First-principles data

[MACE-MPA-0 (machine-learned potential)] HfNi4 [I4/m, #87]: elastic stiffness coefficient c44 = 91.84 GPa, Poisson's ratio from the Hill-averaged bulk and shear moduli = 0.331, longitudinal wave velocity of the polycrystalline aggregate = 4.576 km s⁻¹, transverse wave speed c_T in a polycrystalline solid = 2.299 km s⁻¹, Debye temperature (elastic) = 330.0 K
[GAM] Mg2LaTaSe6 [R-3, #148]: elastic stiffness coefficient c13 = 32.01 GPa, elastic stiffness coefficient c33 = 86.01 GPa, elastic stiffness coefficient c44 = 27.79 GPa, Poisson's ratio from the Hill-averaged bulk and shear moduli = 0.275, longitudinal wave velocity of the polycrystalline aggregate = 3.869 km s⁻¹, transverse wave speed c_T in a polycrystalline solid = 2.154 km s⁻¹
[PBEsol] Ca2AlC4 [I4/mmm, #139] (remark: without LO-TO splitting): highest optical phonon frequency at Γ = 813 cm-1
[HISS] La3SbBiAs [C2/c]: cell volume per atom = 34 Å3/atom
[r2SCAN] zinc-blende ZnTe: cell volume per atom = 29 Å3/atom [experiment: volume = 28.22 Å³/atom (diffraction)]
[AM05] Si3C [Pmn21]: cell volume per atom = 15 Å3/atom
[PET-OMAD-S (machine-learned potential)] AgGa3As2Se2 [P-4m2, #115]: cell volume per atom = 24 Å3/atom
[r2SCAN] SrMgPtGe2 [I-4m2, #119], +1.5% isotropic strain within the (001) plane: softest optical mode frequency at q = 0 (negative if unstable) = 64.00 cm-1
[PBEsol] TlTaF6 [R-3m, #166]: orientationally averaged effective hole mass (harmonic average) = 1.372 mₑ, Voigt–Reuss–Hill shear modulus = 6.26 GPa, isotropic Young's modulus in the Voigt–Reuss–Hill (VRH) scheme = 16.72 GPa, elastic stiffness coefficient c11 = 31.49 GPa, elastic stiffness coefficient c12 = 17.10 GPa
[LDA] In2CuSn [Pm, #6]: DOS near E_F (about ±0.2 eV) = 0.368 states/eV per atom, avg. Fermi velocity v_F = 8.851 10⁵ m/s
[SevenNet-l3i5 (machine-learned potential)] K3TlIn2I6 [Cm, #8]: transverse wave speed c_T in a polycrystalline solid = 1.016 km s⁻¹, Debye temperature (elastic) = 95.14 K
[MACE-MPA-0 (machine-learned potential)] K2ScInCl6 [R-3, #148]: Voigt–Reuss–Hill shear modulus = 6.05 GPa, isotropic Young's modulus in the Voigt–Reuss–Hill (VRH) scheme = 16.04 GPa, elastic stiffness coefficient c11 = 29.38 GPa, elastic stiffness coefficient c12 = 15.54 GPa, elastic stiffness coefficient c13 = 9.66 GPa, elastic stiffness coefficient c33 = 17.04 GPa
[PBEsol] spinel cadmium indate [Fd-3m, #227], -1% isotropic strain within the (110) plane: strain energy per atom = 1.823 meV per atom, mean in-plane stress σ_∥ (positive = tensile) = -2.103 GPa
[r2SCAN] Ta2CuCS2 [P3m1, #156]: electrical resistivity at 300 K = 52 μΩ·cm
[PBEsol] YCuGa5 [P4/mmm, #123]: DOS near E_F (about ±0.2 eV) = 0.386 states/eV per atom, Voigt–Reuss–Hill shear modulus = 32.81 GPa, isotropic Young's modulus in the Voigt–Reuss–Hill (VRH) scheme = 86.76 GPa, elastic stiffness coefficient c11 = 134.6 GPa, elastic stiffness coefficient c12 = 37.25 GPa, elastic stiffness coefficient c13 = 66.45 GPa
[OFR2] Ag5Sn2 [P4/mmm, #123]: DOS near E_F (about ±0.2 eV) = 0.328 states/eV per atom
[r2SCAN] Hg4STe3 [P3m1]: softest optical mode frequency at q = 0 (negative if unstable) = 14.04 cm-1
[PBEsol] chalcopyrite beryllium silicon nitride, P = 7.5 GPa: softest optical mode frequency at q = 0 (negative if unstable) = 429.5 cm-1, Tr(κ_L)/3 at 300 K = 231.3 W m-1 K-1, lattice thermal conductivity κ_⊥ (normal to c) at 300 K = 220.7 W m-1 K-1, κ_L along the c axis at 300 K = 252.6 W m-1 K-1, mean κ_lat of the monoisotopic crystal at T = 300 K = 244.2 W m-1 K-1
[r2SCAN] CaIrPtO6 [P312] (remark: without LO-TO splitting): highest optical phonon frequency at Γ = 687 cm-1
[r2SCAN] ordered Mg0.5Zn0.5Te [P-4m2, #115], -2.25% biaxial (001) strain at constant perpendicular cell length: ⟨d_NN⟩ = 2.670 Å, minimum first-shell distance around Te = 2.627 Å, largest Te–ligand distance in the first coordination shell = 2.741 Å
[PBEsol] AgCu6Ge [P-6m2]: bulk modulus = 151 GPa
[DD-RSH-CAM] ordered AlP0.6As0.4 [C2, #5], using the Ga5P3As2 cell parameters: calculated lowest direct band-gap energy E_dir = 2.700 eV
[r2SCAN] 2H-SiC [P63mc], +6.75% shear strain between [11-20] and [1-100]: strain energy per atom = 31.34 meV per atom, stress in shear = 14.37 GPa
[PBEsol] Y3LuNi4Sb4 [P-43m, #215]: transverse wave speed c_T in a polycrystalline solid = 2.836 km s⁻¹, Debye temperature (elastic) = 343.2 K